First-principles data

PBE+D3(BJ) predicts that the (11-20) surface of KO3Br [R3m] (9.1 Å film) has an electron affinity of 2.45 eV. Experimentally, MgS (Fm-3m) has a = 5.2 Å (298 K, X-ray powder diffraction) and a density of 2.68 g/cm³ (pycnometry). PBE gives B1 magnesium sulfide a lattice constant a of 5.224 Å, a density of 2.627 g/cm³, a mean distance to the nearest neighbour of 2.612 Å and a shortest distance between two atoms of 2.612 Å. HSEsol predicts that O-site N (site 3 of 3) in CdMg4O5 [I-4m2] (10% N) has a computed widest gap near the Fermi level of 1.755 eV, a computed gap between filled and empty levels of 1.755 eV, a net spin moment of the cell of 1 μB and a largest spin moment on one atom of 0.547 μB. HSE06@PBE gives CdHgZnTe3(100) surface [Imm2] (6.7 Å film) a computed smallest direct gap of 1.874 eV. HSE06@PBE predicts that the (10-10) surface of wurtzite SiGe [P63mc] (10.1 Å film, hydrogen-capped) has a computed smallest direct gap of 1.461 eV. PET-OMAD-S+D3(BJ) (machine-learned potential) gives a neutral vacant Cu site (site 1 of 2) in Cu2InGaS4 [I-4] (32-atom cell, from the pure elements) a defect formation energy of 0.52 eV. rigid-ion Morse (force field) predicts that SnGe3O8 [P2/m] has a volume of 10.0 Å³ per atom. PET-MAD-S 1.6 (machine-learned potential) gives Pb-site Sb in SnPbS2 [P4/mmm] (1 in 8) a substitution energy of 1.65 eV. PBEsol gives ZrPtSi [Pnma] (remark: doubtful: it includes the strain energy of another functional's geometry) an energy of formation of -1.23 eV per atom. r2SCAN predicts that a (111)-oriented film of Rb2S (rubidium sulfide) (about 9 Å thick, with Cs for the outermost Rb) has an electron affinity of 0.56 eV. PBE gives a free-standing 2D crystal of Hf4SeS7 (remark: doubtful: the cell and its end members may not have kept one structure) an energy of mixing from HfS2 and HfSe2 as such sheets of 0.033 meV/atom. BLYP predicts that Fe2CoNi(110) surface [P4/mmm] (8.1 Å film) has a largest spin moment on one atom of 2.885 μB. r2SCAN predicts that neutral antisite Sn on the Ge sublattice (next to 1 Si and 3 Sn) in Sn2GeSi [P3m1] (32-atom cell) has a density of states within about 0.4 eV of the Fermi level of 0.110 states/eV per atom. r2SCAN predicts that HgMg3S2Se2(11-20) surface [P3m1] (8.3 Å film) has a mean distance to the nearest neighbour of 2.453 Å, a distance between the film's outermost nuclei of 6.712 Å and a shortest distance between two atoms of 2.349 Å. r2SCAN predicts that the (001) surface of TaNb2Al9 [Immm] (11.5 Å film) has a computed band gap of 0.00 eV. PBE0@PBE predicts that β-NaFeO2-type lithium thiogallate(100) surface (16.4 Å film) has an ionization potential of 7.21 eV.